Calculated properties

LiMn₂NS (P4/mmm) / DFT (r2SCAN) / mean atomic volume 13 Å³/atom
Ca₂CoRuO₆ (C2/m) / r2SCAN+U+rVV10 / mean atomic volume 11 Å³/atom
CsF (F-43m) / DFT (PBE) / mean atomic volume 37 Å³/atom [experiment: CsF (Fm-3m): volume 27.11 Å³/atom (diffraction)]
CaZn (Fd-3m) / DFT (r2SCAN) / mean atomic volume 24 Å³/atom